{"compound": "NaSr3NbO6", "space_group": "R-3c", "method": "the study of doping limits (r2SCAN, against HSE06's band edges)", "n-type doping limit below the conduction-band bottom [eV]": 0.30, "p-type doping limit above the valence-band top [eV]": 0.85}
{"compound": "In₃AlP₄", "space_group": "P4̄3m", "method": "r2SCANh", "calculated least direct gap [eV]": 2.21, "calculated band gap with spin-orbit coupling [eV]": 2.18, "density [g/cm³]": 4.26, "energy above competing phases [meV/atom]": 10, "lab value": "In3AlP4 (alloy, P63mc): band gap 2.05 eV (nanostructure, 300 K, cathodoluminescence)"}
{"compound": "CuAlSnSe4", "space_group": "I-4", "system": "(100) surface", "method": "r2SCAN+rVV10", "ionization potential [eV]": 5.68}
{"compound": "Sc₂CoZn", "space_group": "P4/mmm", "method": "r2SCAN", "energy of the cheapest swap of two unlike atoms [eV]": 0.60}
{"compound": "Nb2BN", "space_group": "Cmcm", "method": "r2SCAN", "elongation of the equilibrium shape": 1.01, "flatness of the equilibrium shape": 1.32, "share of the equilibrium shape on its main form of face [%]": 52, "mean surface energy of the equilibrium shape [J/m²]": 2.12, "formation energy of a 5 nm particle [eV per atom]": -0.856}
{"compound": "KCuTe", "space_group": "P6₃/mmc", "method": "HSE06", "calculated least direct gap [eV]": 1.61, "density [g/cm³]": 4.35, "energy above competing phases [meV/atom]": -44}
{"compound": "RuC4O4", "space_group": "Ibam", "system": "Li on Ru's site", "method": "the study of a defect (r2SCAN+rVV10, against HSE06's band edges, with one trapped carrier's self-interaction removed)", "defect's formation energy in mid-gap, under the growth that favours it [eV]": 5.26}
{"compound": "Fe5Ni3", "space_group": "P4/mmm", "system": "(112) surface", "method": "r2SCAN", "surface energy [J/m²]": 2.35}